Formula, Space group, Case, Theory, Remark, top zone-centre optical mode [cm-1], measured
CsLiH₄SO₅, "Cm, No. 8", "biaxial ε_∥ = -1.5%, (001) plane", PBE, without LO-TO splitting, 3304, -
Mg₃SSeTe, "P3m1, No. 156", -, r2SCAN, without LO-TO splitting, 375, -
SnPb₃Se₄, "Pm3̄m, No. 221", -, PBE+rVV10L, without LO-TO splitting, 97, -
Mg4STe3, P-4m2, +0.75% biaxial strain in the (001) plane, PET-OMat-S (machine-learned potential), without LO-TO splitting, 300, -
In2GaAsSb2, P3m1, "+2% uniaxial strain along [1-100], other dimensions held", PBE, without LO-TO splitting, 197, -
PbSe, -, two-dimensional structure, r2SCAN, without LO-TO splitting, 177, -
ordered InP₀.₇₅Sb₀.₂₅, "Cm, No. 8", -, r2SCAN, without LO-TO splitting, 323, -
SbAl3N4, P-43m, -, MACE-MPA-0 (machine-learned potential), without LO-TO splitting, 485, -
LaEuAl₈, "Cmmm, No. 65", -, PET-OMat-S (machine-learned potential), without LO-TO splitting, 385, -
antifluorite Mg₂Si, -, -, MACE-MPA-0 (machine-learned potential), without LO-TO splitting, 238, highest zone-centre phonon = 267 cm⁻¹ (at 300 K)
HfAl, "P6̄m2, No. 187", lattice fixed to that of TiAl, r2SCAN, without LO-TO splitting, 382, -
1T-HfS₂, -, "biaxial ε_∥ = -3%, (0001) plane", MACE-MPA-0+D3(BJ) (machine-learned potential), without LO-TO splitting, 350, unstrained HfS2 (P-3m1): highest zone-centre phonon = 338 cm⁻¹ (Raman at room temperature)
LaI₃, "P6₃/m, No. 176", -, PBE, without LO-TO splitting, 118, -
CaCo₂SnO₆, "R32, No. 155", -, MACE-MPA-0 (machine-learned potential), without LO-TO splitting, 524, -
SnSi9, I-4m2, -0.5% uniaxial strain along [001], GFN1-xTB (tight binding), without LO-TO splitting, 460, -
In2ScLaO6, P-6m2, -, PBE, without LO-TO splitting, 598, -